Simulation summary

compound	symmetry	case	expt.	functional	remark	result
WAl	-	slab cut parallel to the (001) plane, approx. thickness: 12 Å, orientation: {100} (parent cubic basis), substitution: Si for outermost Al	-	optB86b-vdW	-	near-Fermi-level density of states (DOS, window half-width ≈ 0.2 eV) 0.411 states/eV per atom
cubic RhPdCuAl	F4̄3m	neutral antisite copper on the rhodium sublattice (Cu(Rh)), cell size N_atoms = 32	-	HSE06	-	near-Fermi-level density of states (DOS, window half-width ≈ 0.4 eV) 0.169 states/eV per atom
monoclinic Fe₂Ir(110) surface	C2/m	5.3 Å thick layer	-	HSE06	-	calculated energy band gap 0.00 eV
trigonal BaInCrF₆	P3m1	-	-	HSE06+SOC	-	calculated largest Eg near the Fermi energy 4.008 eV; calculated energy gap between occupied and unoccupied states 4.008 eV; maximum local spin moment 2.857 μB; largest magnitude of the atomic orbital moment μL 0.043 μB
rhombohedral Fe₅Al₂	R3̄m	-	-	LDA	-	net magnetization 1.41 μ_B/atom
tetragonal Sr₂Pt₄Ga₃Sn	P4̄m2	tin-site germanium (Ge(Sn)), substituted fraction x = 1/4	-	r2SCAN	-	ΔE_sub -0.05 eV
triclinic Mg₂Pb₅Se₇	P1̄	magnesium-site gold (Au(Mg)), substituted fraction x = 1/4	-	vdW-DF-cx	doubtful: it includes the strain energy of another functional's geometry	ΔE_sub 3.56 eV
orthorhombic NbPdSi	Pnma	-	-	optB88-vdW	doubtful: it includes the strain energy of another functional's geometry	formation energy -0.59 eV/atom
Ba3ZnNi2O6	C2	-	-	r2SCAN	-	net magnetization 0.33 μ_B/atom
tetragonal Ag₂CdSiS₄(100) surface	I4̄2m	8.3 Å thick layer	bulk Ag2CdSiS4 (Pmn21): band gap 2.56 eV (powder, diffuse reflectance)	HSE12	-	calculated energy band gap 1.41 eV
trigonal TlNiGaF₆	P312	-	-	mBEEF	-	maximum local spin moment 1.762 μB
monoclinic B₃PAsSb(010) surface	Cm	6.8 Å thick layer	-	HISS+SOC	-	E_vac − E_CBM 4.44 eV
monoclinic MoSi₂O₆(001) surface	C2/c	7.3 Å thick layer	-	vdW-DF-cx	-	calculated energy band gap 0.34 eV
Ta4Co7IrAl4	Fd-3m	far pair	-	PBEsol	doubtful	pair interaction energy (negative = attractive) -0.018 eV
TaNbCAs	P-3m1	Sn substituting for As, 1 in 8	-	PBEsol	-	near-Fermi-level density of states (DOS, window half-width ≈ 0.4 eV) 0.349 states/eV per atom
tetragonal Sc₄Rh₅In(110) surface	P4/mmm	9.1 Å thick layer	-	HSE06	-	calculated energy band gap 0.00 eV
cubic Cs₂AgIrCl₆	Fm3̄m	-	-	r²SCAN+SOC	-	hole effective mass mh* harmonically averaged over directions 3.638 m₀
Pd3In	Pm-3m	-	-	HSE06	-	near-Fermi-level density of states (DOS, window half-width ≈ 0.4 eV) 0.532 states/eV per atom
orthorhombic Ti₂Cu₃Al₃	Pmmm	neutral antisite titanium on the aluminum sublattice (Ti(Al)) (site 1 of 3), 32 atoms per supercell, pure elements as reference	-	r2SCAN	-	defect formation enthalpy ΔHf 0.94 eV
monoclinic CuMnBiSe₃(100) surface	P2₁/m	15.1 Å thick layer	-	HISS	not the ground state	E_vac − E_CBM 4.16 eV
trigonal HfV₃In₂C₂(112̄0) surface	P3m1	6.1 Å thick layer	-	r2SCAN	-	nearest-neighbor distance averaged over all atoms 2.200 angstrom; geometric slab thickness excluding atomic radii 4.980 angstrom; separation of the closest pair of atoms 1.882 angstrom
hexagonal TiPo(112̄0) surface	P6₃/mmc	3.7 Å thick layer	-	PBEsol	-	specific surface energy 0.57 J/m^2
MgSi2O5	Cmcm	-	-	PBEsol	-	lowest ω_opt(Γ) (< 0 if imaginary) 156.7 cm^-1
Y3Pd3Si2Ge	P-62m	-	-	LDA	-	near-Fermi-level density of states (DOS, window half-width ≈ 0.4 eV) 0.546 states/eV per atom
rhombohedral YZnAsO(112̄0) surface	R3̄m	9.8 Å thick layer	bulk YZnAsO (P4/nmm): band gap 1.9 eV (optical)	HISS	-	calculated minimum direct energy gap 1.902 eV
RbScTe2	P63/mmc	neutral Rb interstitial, 32-atom cell	-	Hartree-Fock	doubtful: the k-mesh, or the interpolation on it, may be too coarse	total spin moment ms of the cell 0.000 μB; maximum local spin moment 0.000 μB
rhombohedral Ti₂V₂CN₃(112̄0) surface	R3̄m	7.4 Å thick layer	-	HSE06	doubtful: it includes the strain energy of another functional's geometry	specific surface energy 2.56 J/m^2
monoclinic ordered InP₀.₅As₀.₃₇₅Sb₀.₁₂₅	Cm	indium-site mercury (Hg(In)) (site 7 of 8), substituted fraction x = 1/16	-	TM	doubtful: it includes the strain energy of another functional's geometry	ΔE_sub 1.02 eV
B8 aluminum phosphide	-	aluminum-site magnesium (Mg(Al)), substituted fraction x = 1/18	-	r2SCAN	-	ΔE_sub 0.16 eV
MgYPd2	P4/mmm	-	-	mBEEF	-	near-Fermi-level density of states (DOS, window half-width ≈ 0.4 eV) 0.392 states/eV per atom
monoclinic Ni₃Bi₂Se₂	C2/m	neutral antisite selenium on the bismuth sublattice (Se(Bi)) (site 1 of 2), 28 atoms per supercell, pure elements as reference	-	LDA	doubtful: it includes the strain energy of another functional's geometry	defect formation enthalpy ΔHf 0.46 eV
Fe3B7O13Cl	R3c	-	-	HSE06	-	calculated energy gap between occupied and unoccupied states 3.987 eV; maximum local spin moment 3.548 μB